Compound; Symmetry; Case; Theory; Remark; Result; measured
zinc-blende boron nitride; -; uniaxially strained by +2.4% along [001]; AM05; without LO-TO splitting; top optical phonon 1036 cm⁻¹; unstrained BN (zinc blende, F-43m): highest zone-centre phonon = 1055 cm⁻¹ (UV Raman)
Ni3Sn; P63/mmc; -; HSEsol+SOC; -; volume 12.1 Å³ per atom; volume = 12.89 Å³/atom (diffraction)
rhombohedral magnesium cyanamide; R-3m; shear strain of +2.25% between the [11-20] and [1-100] directions; r2SCAN meta-GGA; without LO-TO splitting; top optical phonon 2143 cm⁻¹; -
cubic Mg3Al; Pm-3m; -; rSCAN; -; energy of formation 0.01 eV per atom; -
Zr2AlC MAX phase; P63/mmc; -; r2SCAN meta-GGA; -; lowest optical phonon at the zone centre (negative if imaginary) 69.45 cm⁻¹; -
Ta5NbC4; P4/m; at 3 GPa; DFT (PBEsol); without LO-TO splitting; top optical phonon 573 cm⁻¹; -
cubic Zr3Ag; Pm-3n; using the Zr3Zn cell parameters; r2SCAN meta-GGA; -; "mean distance to the nearest neighbour 2.824 Å; mean distance from the Ag site to its 12 nearest neighbours 3.067 Å"; -
monoclinic calcium pyrophosphate; C2/m; -; BEEF-vdW; -; mean electron mass 0.53 electron masses; -
monoclinic SbSeCl; C2/m; (100)-plane biaxial strain: +2%; PET-MAD-S 1.6+D3(BJ) (machine-learned potential); -; volume 27.9 Å³ per atom; -
trigonal copper(I) phosphate; P-3m1; -; DFT-LDA; -; mean electron mass 0.81 electron masses; -
Ga2Al2BP5; R3m; -; GFN1-xTB (tight binding); -; volume 20.0 Å³ per atom; -
LiAgMoO4; I-4; -; DD-r²SCANH; -; theoretical band gap 5.89 eV; -
TiNb5Sb2; P-4m2; -; MACE-MPA-0 (machine-learned potential); -; volume 18.6 Å³ per atom; -
orthorhombic TaSi3CGe3; Pmm2; -; DFT-LDA; -; theoretical band gap 0.00 eV; -
tetragonal ordered InP0.75Sb0.25; I-42m; -; DFT (PBEsol); -; elastic Debye temperature 260.7 K; -
orthorhombic TaCoNi; Imma; -; HSE06 hybrid DFT; -; volume 12.4 Å³ per atom; -
tetragonal Cd4Cu; I4/mmm; -; BEEF-vdW; -; density of states within about 0.2 eV of the Fermi level 0.378 states/eV per atom; -
trigonal KCdSbCl6; P312; (0001)-plane biaxial strain: -1%; SevenNet-0+D3(BJ) (machine-learned potential); -; "energy relative to the unstrained cell 0.606 meV/atom; mean in-plane stress, positive in tension -0.320 GPa"; -
orthorhombic TiV2Ga3; Cmmm; uniaxially strained by -1.2% along [010]; HSE06 hybrid DFT; -; "density of states within about 0.2 eV of the Fermi level 0.304 states/eV per atom; energy relative to the unstrained cell 0.846 meV/atom; uniaxial stress, positive in tension -1.453 GPa"; -
cubic HfRu3N4; Pm-3m; -; DFT-LDA; -; "density of states within about 0.2 eV of the Fermi level 1.200 states/eV per atom; spin polarisation near the Fermi level 5.31 %; largest spin moment on one atom 0.303 μB"; -
chalcopyrite beryllium silicon nitride; I-42d; -; GW (G0W0 from r²SCAN); -; theoretical band gap 5.08 eV; -
cubic Mg4ZnCd3Hg4; P-43m; -; r²SCAN+SOC; -; density of states within about 0.4 eV of the Fermi level 0.369 states/eV per atom; -
monoclinic Au4SnSiBi4; Pm; -; DFT (PBEsol); -; "density 11.70 g/cm³; mean distance to the nearest neighbour 2.701 Å; lattice constant a 5.637 Å; lattice constant b 4.070 Å; lattice constant c 10.95 Å; β of the conventional cell 90.57 °"; -
orthorhombic zinc germanate; Cmmm; -; r2SCAN meta-GGA; -; energy of formation -1.68 eV per atom; -
tetragonal Rb2NaAuO; P4/mmm; -; SOGGA11; -; mean electron mass 0.46 electron masses; -
Au2InGaS4; I-4; on the lattice of Ag2InGaS4; HSE06 hybrid DFT; -; theoretical band gap 0.64 eV; -
orthorhombic Au2B; Pnnm; using the Pt2B cell parameters; r2SCAN meta-GGA; -; density of states within about 0.2 eV of the Fermi level 0.437 states/eV per atom; -
CrCu8; I4/mmm; -; MACE-MPA-0 (machine-learned potential); -; energy of formation 0.11 eV per atom; -
tetragonal Mg2GeS4; I-42m; -; r2SCAN meta-GGA; -; hole mass (harmonic mean over directions) 1.660 m_e; -
KCuO; I4/mmm; +3% biaxial strain in the (001) plane; r²SCAN+D3(BJ); -; volume 19.9 Å³ per atom; unstrained KCuO (I4/mmm): volume = 19.82 Å³/atom (diffraction)
tetragonal CsKHgSe2; I-4m2; -; MS1; -; mean electron mass 0.16 electron masses; -
4H-silicon carbide; P63mc; ε_biax = +3% in the (10-10) plane, all other strains zero; r2SCAN meta-GGA; -; "mean distance to the nearest neighbour 1.903 Å; shortest distance from Si to its first shell of neighbours 1.902 Å; longest distance from Si to its first shell of neighbours 1.947 Å"; -